Computed values

With PET-OMat-S (machine-learned potential), we obtain for GaAl2BN4 in Aem2 a bulk modulus of 216 GPa.
With DFT (LDA), we obtain for a nanosheet of MnBiSbTe4 an electron affinity of 4.54 eV.
With HSE06@PBE, we obtain for TaPO5 in C2/c (-3.6% biaxial strain in the (100) plane) a calculated smallest direct gap of 5.684 eV.
Calculations on ZnPbS2 in P4mm with DFT-r2SCAN yield a lattice constant a of 4.839 Å, a lattice constant c of 4.001 Å, a density of 5.968 g/cm³ and a mean distance to the nearest neighbour of 2.537 Å.
Calculations on Ni3Cu in R-3m with DFT-PBE yield a density of states within about 0.2 eV of the Fermi level of 1.403 states/eV per atom, a mean Fermi velocity of 2.426 10⁵ m/s, a spin polarisation near the Fermi level of -72.36 % and a largest spin moment on one atom of 0.657 μB.
With PET-OMat-S (machine-learned potential), we obtain for PbHfNSb in P3m1 (remark: without LO-TO splitting) a top optical phonon of 602 cm-1.
Calculations on LiMgHBr2 in P2/m with DFT-PBEsol yield a density of 3.216 g/cm³, a mean distance to the nearest neighbour of 2.332 Å, a lattice constant a of 3.712 Å, a lattice constant b of 3.703 Å, a lattice constant c of 7.429 Å and a β of the conventional cell of 103.9 °.
Calculations on ordered AlSb0.5P0.5 in P-6m2 with PBE+D3(BJ) yield a volume of 24.1 Å³/atom.
With MACE-MPA-0 (machine-learned potential), we obtain for Mn3Co3Sn2 in P-4m2 (-2.4% biaxial strain in the (001) plane, other dimensions held) an energy relative to the unstrained cell of 14.48 meV/atom and a mean in-plane stress, positive in tension of -7.409 GPa.
With DFT-PBE, we obtain for sphalerite (ZnS) a bulk modulus of 70 GPa. As measured, it has a bulk modulus of 76 GPa (cubic ZnS type, mean cation polyhedral modulus, equals crystal's by symmetry).
With DFT-PBE, we obtain for B1 ZrC (remark: without LO-TO splitting) a top optical phonon of 416 cm-1. Experiment gives it a zone-centre TO phonon of 13 THz (zone-centre optical mode, TO and LO not distinguished).
With DFT-PBE, we obtain for Ni3Sb in Pmmn (-2% uniaxial strain along [001]) a density of states within about 0.2 eV of the Fermi level of 0.779 states/eV per atom, an energy relative to the unstrained cell of 2.459 meV/atom and a uniaxial stress, positive in tension of -2.719 GPa.
With rVV10, we obtain for GeGa4Te7 in P-3m1 (remark: without LO-TO splitting) a top optical phonon of 162 cm-1.
Calculations on In5AlSb6 in Cm with DFT-PBE yield a lattice constant a of 24.12 Å, a lattice constant b of 4.650 Å, a lattice constant c of 8.037 Å, a density of 5.199 g/cm³, a mean distance to the nearest neighbour of 2.813 Å and a β of the conventional cell of 109.3 °.
Calculations on CdMnSSe in R3m with DFT-PBEsol yield an energy of formation of -0.42 eV/atom.
With DFT-r2SCAN, we obtain for MnOsPtGa in F-43m (remark: not the ground state) a density of states within about 0.2 eV of the Fermi level of 0.499 states/eV per atom, a mean Fermi velocity of 3.418 10⁵ m/s, a spin polarisation near the Fermi level of 87.95 % and a largest spin moment on one atom of 3.613 μB.
Calculations on a nanosheet of ordered W0.5Mo0.5O3 (+0.5% uniaxial strain along a shortest lattice vector) with rev-vdW-DF2 yield a mean electron mass of 0.47 m_e.
Calculations on VNiSi in F-43m with DFT-PBEsol yield a lowest optical phonon at the zone centre (negative if imaginary) of 283.1 cm⁻¹.
Calculations on Ba3BPO7 in P6_3mc (+1.5% uniaxial strain along [0001]) with DFT-r2SCAN yield a mean transverse strain of -0.323 %.
With DFT-PBEsol, we obtain for WAg in Cmmm an energy of formation of 0.64 eV/atom.
Calculations on HfTa4C5 in Immm (+1% uniaxial strain along [001], other dimensions held) with DFT-PBEsol yield a density of states within about 0.2 eV of the Fermi level of 0.272 states/eV per atom.
Calculations on Ag2S in Cmcm with RPBE yield a lowest optical phonon at the zone centre (negative if imaginary) of 33.91 cm⁻¹.
Calculations on rock salt HfN with PBE+SOC yield a density of states within about 0.2 eV of the Fermi level of 0.305 states/eV per atom and a mean Fermi velocity of 10.66 10⁵ m/s.
With DFT-PBEsol, we obtain for a nanosheet of InOCl an ionization energy of 7.65 eV.
With DFT-PBE, we obtain for Lu5Fe2B2C5 in Cmmm a volume of 13.3 Å³/atom.
Calculations on TaWTe8 in P422 (-1.5% uniaxial strain along [001]) with DFT-PBE yield a density of states within about 0.2 eV of the Fermi level of 0.409 states/eV per atom, an energy relative to the unstrained cell of 2.193 meV/atom and a uniaxial stress, positive in tension of -1.371 GPa.
Calculations on CoIn3 in P4_2/mnm (-1.5% biaxial strain in the (001) plane) with DFT-PBEsol yield a density of states within about 0.4 eV of the Fermi level of 0.435 states/eV per atom, an energy relative to the unstrained cell of 4.591 meV/atom and a mean in-plane stress, positive in tension of -2.402 GPa.
Calculations on WSSe in P-3m1 (+2% biaxial strain in the (0001) plane) with HSE06@PBE yield a calculated band gap of 0.66 eV. In experiments on WSSe (P3m1), the optical gap is 1.89 eV (film, 1 layer, 4 K, reflectance contrast and photoluminescence).
Calculations on ZrN in P6_3/mmc with DFT-r2SCAN yield a density of states within about 0.2 eV of the Fermi level of 0.327 states/eV per atom.
Calculations on PbFCl-type ZrOS (+3% uniaxial strain along [110]) with HSE06@PBE yield a calculated smallest direct gap of 1.890 eV.
Calculations on Hf2ZrVO8 in Cmmm with DFT-HSE06 yield a largest spin moment on one atom of 0.991 μB.
Calculations on SnO2 in P3_221 (on the lattice of TiO2) with DFT-PBEsol yield a calculated smallest direct gap of 1.971 eV. In the lab, unstrained SnO2 (rutile, P42/mnm) shows a band gap of 3.59 eV (direct forbidden).